Task: estimate the HSE06 result for tetragonal Cd₄SSe₂Te in P-4m2.
Answer: volume per atom 30 Å^3/atom

Q: What does PET-MAD-S 1.6 (machine-learned potential) give for cubic Mg₆Si₂NF in Fm-3m?
A: The volume per atom is 15 Å^3/atom.

Task: estimate the PET-OMAD-S (machine-learned potential) result for SrCaF4 in P4/mmm (-1% biaxial strain in the (001) plane).
Answer: volume per atom 14 Å^3/atom

Task: estimate the LDA result for phi-In₂Ag (-1.5% [001] uniaxial strain).
Answer: volume per atom 21 Å^3/atom
Measurements on unstrained In2Ag (I4/mcm) find a volume of 22.17 Å³/atom (diffraction).

Q: What does rSCAN give for monoclinic MgZnMo₂O₈ (magnesium zinc molybdenum oxide) in P2?
A: The volume per atom is 11 Å^3/atom.

Task: estimate the r2SCAN result for YTiAu6 in P1.
Answer: volume per atom 18 Å^3/atom

Q: What does r2SCAN+rVV10 give for Si2C3 in Imm2 (at 3 GPa)?
A: The volume per atom is 10 Å^3/atom.

Q: What does rev-vdW-DF2 give for tetragonal La₂Na₂SbCl₅ in I4/mmm (at p = 0.5 GPa)?
A: The volume per atom is 33 Å^3/atom.

Task: estimate the MACE-MPA-0 (machine-learned potential) result for orthorhombic Lu₂ZnGe₂ (lutetium zinc germanide) in Immm.
Answer: volume per atom 20 Å^3/atom

Q: What does PBEsol give for tetragonal ordered HgTe₀.₅S₀.₅ in P4/mmm?
A: The volume per atom is 24 Å^3/atom.

Q: What does PBEsol give for orthorhombic Fe-Co-Ni compound Fe₂CoNi₅ in Pmmm?
A: The volume per atom is 11 Å^3/atom.

Task: estimate the N12 result for orthorhombic La₂GaTe (lanthanum gallium telluride) in Cmcm.
Answer: volume per atom 30 Å^3/atom

Task: estimate the r2SCAN result for simple cubic Sn.
Answer: volume per atom 29 Å^3/atom
Experiment gives Sn (I41/amd) a volume of 27.05 Å³/atom (diffraction).

Q: What does PBEsol give for tetragonal TiPb₂O₃F₂ in P4/nmm?
A: The volume per atom is 14 Å^3/atom.

Task: estimate the PBEsol result for In3Ga4P6As in R3m.
Answer: volume per atom 23 Å^3/atom

Q: What does r2SCAN give for trigonal Co-Ni-Ga compound Co₃NiGa₂ in P-3m1?
A: The volume per atom is 11 Å^3/atom.

Q: What does SevenNet-l3i5 (machine-learned potential) give for rhombohedral Ti₃WS₄Se₄ in R3m?
A: The volume per atom is 21 Å^3/atom.

Q: What does TPSS give for cubic Y-Tl compound Y₃Tl in Pm-3m (+0.75% (111) biaxial strain)?
A: The volume per atom is 29 Å^3/atom.

Task: estimate the r2SCAN result for orthorhombic Hf₃NiN (hafnium nickel nitride) in Cmcm.
Answer: volume per atom 15 Å^3/atom

Task: estimate the r2SCAN+D3(BJ) result for nevskite (BiSe) (+1.5% [1-100] uniaxial strain).
Answer: volume per atom 30 Å^3/atom
In experiments on unstrained BiSe (Fm-3m), the volume is 26.87 Å³/atom (diffraction).

Task: estimate the PBEsol result for tetragonal CrRb₂Cl₂Br₂ in I4/mmm (NM calculation).
Answer: volume per atom 27 Å^3/atom

Q: What does BLYP give for monoclinic Ta-Ir compound TaIr₅ in C2/m?
A: The volume per atom is 16 Å^3/atom.

Task: estimate the MS-B86bl result for cubic CaTe (calcium telluride) in Pm-3m.
Answer: volume per atom 31 Å^3/atom
Experiment gives CaTe (Fm-3m) a volume of 31.93 Å³/atom (diffraction).

Task: estimate the PBEsol result for TaV3Co4Si4 in Pm.
Answer: volume per atom 12 Å^3/atom

Q: What does rev-vdW-DF2 give for triclinic Al₄Te₄BrClI₂ in P1?
A: The volume per atom is 35 Å^3/atom.

Q: What does PBEsol give for Ti3SnC in Pm-3m?
A: The volume per atom is 15 Å^3/atom.

Q: What does PET-OMat-S (machine-learned potential) give for tetragonal Fe₂Pr₂O₃Se₂ in I4/mmm (+1.5% (001) biaxial strain)?
A: The volume per atom is 18 Å^3/atom.

Q: What does PET-MAD-S 1.6 (machine-learned potential) give for Hf2Ti2Cu3 in P3m1?
A: The volume per atom is 16 Å^3/atom.

Q: What does r2SCAN give for chalcopyrite CdSiP₂ (-1.5% (001) biaxial strain)?
A: The volume per atom is 21 Å^3/atom.

Task: estimate the PBEsol result for orthorhombic MgIr₂O₆ (magnesium iridium oxide) in Cmmm.
Answer: volume per atom 11 Å^3/atom

Task: estimate the r2SCAN+rVV10 result for rhombohedral GeSb₂Te₄ in R3m (+1.2% [11-20] uniaxial strain).
Answer: volume per atom 32 Å^3/atom

Task: estimate the MACE-MPA-0 (machine-learned potential) result for monoclinic Ga₂Al₂N₂PAs in Pm (remark: doubtful: it relaxed to a cell whose proportions differ from the given one's by over 8%).
Answer: volume per atom 16 Å^3/atom